Calculated properties

- Pb6S3SeTe2 [C2/m]: DFT (PBE) lowest ω<sub>opt</sub>(Γ) (< 0 if imaginary) -26.88 1/cm
- potassium lithium telluride (KLiTe) [P4/nmm], +3% biaxial strain in (001), no Poisson relaxation: DFT (PBEsol) lowest ω<sub>opt</sub>(Γ) (< 0 if imaginary) 67.55 1/cm, relative permittivity ε<sub>r</sub> (electronic contribution, averaged over directions) 4.541, directionally averaged long-wavelength refractive index 2.131, n<sub>e</sub> − n<sub>o</sub> -0.091
- HfSiC<sub>2</sub> [P6<sub>3</sub>mc]: SevenNet-l3i5 (machine-learned potential) lowest ω<sub>opt</sub>(Γ) (< 0 if imaginary) 45.81 1/cm
- high-temperature clinoenstatite (magnesium metasilicate) [C2/c]: DFT (PBE) lowest ω<sub>opt</sub>(Γ) (< 0 if imaginary) 116.8 1/cm, relative permittivity ε<sub>r</sub> (electronic contribution, averaged over directions) 2.781, directionally averaged long-wavelength refractive index 1.668; vs experiment: MgSiO3 (Pbca): electronic permittivity = 2.76 (along a, 60 K, polarised infrared reflectance); MgSiO3 (clinoenstatite): refractive index = 1.654 (at 589 nm, single value for biaxial crystal)
- lead bismuth telluride (Pb<sub>2</sub>Bi<sub>2</sub>Te<sub>5</sub>) [P-3m1]: DFT-LDA lowest ω<sub>opt</sub>(Γ) (< 0 if imaginary) 29.01 1/cm
- HfZrO<sub>4</sub> (hafnium zirconate) [P-4m2], (001) in-plane biaxial strain of -0.5%: MACE-MPA-0 (machine-learned potential) lowest ω<sub>opt</sub>(Γ) (< 0 if imaginary) 52.79 1/cm
- Li<sub>6</sub>SiWO<sub>8</sub> [Pm]: PET-OMAD-S (machine-learned potential) lowest ω<sub>opt</sub>(Γ) (< 0 if imaginary) 117.8 1/cm
- HfSeTe, two-dimensional structure: DFT (PBE) lowest ω<sub>opt</sub>(Γ) (< 0 if imaginary) 82.06 1/cm
- K<sub>4</sub>GeCS<sub>6</sub> [Cm], keeping the Ag<sub>4</sub>GeCS<sub>6</sub> lattice: DFT (PBE) lowest ω<sub>opt</sub>(Γ) (< 0 if imaginary) 32.88 1/cm, relative permittivity ε<sub>r</sub> (electronic contribution, averaged over directions) 3.807, directionally averaged long-wavelength refractive index 1.951
- rubidium platinum carbide (Rb<sub>2</sub>PtC<sub>2</sub>) [P-3m1]: DFT (PBE) lowest ω<sub>opt</sub>(Γ) (< 0 if imaginary) 35.43 1/cm
- β-SnSe [Cmcm], +1.6% biaxial strain in the (010) plane: r2SCAN+rVV10 lowest ω<sub>opt</sub>(Γ) (< 0 if imaginary) -72.27 1/cm
- Li2CSe3 [C2/m]: SevenNet-0 (machine-learned potential) lowest ω<sub>opt</sub>(Γ) (< 0 if imaginary) -75.36 1/cm
- hafnium tin oxide (Hf<sub>4</sub>SnO<sub>10</sub>) [C2/m]: MACE-MPA-0 (machine-learned potential) lowest ω<sub>opt</sub>(Γ) (< 0 if imaginary) 85.84 1/cm
- yttrium scandium aluminum nitride (Y<sub>2</sub>ScAlN<sub>4</sub>) [R3m]: PET-MAD-S 1.6 (machine-learned potential) lowest ω<sub>opt</sub>(Γ) (< 0 if imaginary) 118.7 1/cm
- Janus SnSSe [P3m1], +1.5% biaxial strain in the (0001) plane, other dimensions held: PET-MAD-S 1.6+D3(BJ) (machine-learned potential) lowest ω<sub>opt</sub>(Γ) (< 0 if imaginary) 138.8 1/cm
- Ge<sub>2</sub>PBr, two-dimensional structure, isotropic in-plane strain of +1%: DFT-LDA lowest ω<sub>opt</sub>(Γ) (< 0 if imaginary) 37.96 1/cm
- Ag-Au compound AgAu<sub>2</sub> [Immm], (001) in-plane biaxial strain of -3%: PET-OMat-S (machine-learned potential) lowest ω<sub>opt</sub>(Γ) (< 0 if imaginary) 67.46 1/cm
- magnesium yttrium telluride (MgY<sub>2</sub>Te<sub>4</sub>) [P-6m2], (0001) in-plane biaxial strain of +1%: MACE-MPA-0 (machine-learned potential) lowest ω<sub>opt</sub>(Γ) (< 0 if imaginary) 36.23 1/cm
- TiS<sub>2</sub> (titanium disulphide) [P-3m1], (0001) in-plane biaxial strain of +2%: PBE+D3(BJ) lowest ω<sub>opt</sub>(Γ) (< 0 if imaginary) 145.2 1/cm
- indium scandium nitride (InScN<sub>2</sub>) [C2/m]: PET-OMAD-S (machine-learned potential) lowest ω<sub>opt</sub>(Γ) (< 0 if imaginary) 126.3 1/cm
- copper indium fluoride (CuInF<sub>4</sub>) [C2/m], -2.4% biaxial strain in (001), no Poisson relaxation: PET-OMat-S+D3(BJ) (machine-learned potential) lowest ω<sub>opt</sub>(Γ) (< 0 if imaginary) -43.60 1/cm
- w-boron nitride [P6<sub>3</sub>mc], (0001) in-plane biaxial strain of -0.75%: non-SCC DFTB (tight binding) lowest ω<sub>opt</sub>(Γ) (< 0 if imaginary) 463.5 1/cm
- TlIn3N4 [P3m1]: GFN1-xTB (tight binding) lowest ω<sub>opt</sub>(Γ) (< 0 if imaginary) 41.10 1/cm
- WMo [Cmmm], +1% biaxial strain in the (010) plane: EAM (force field) lowest ω<sub>opt</sub>(Γ) (< 0 if imaginary) 143.3 1/cm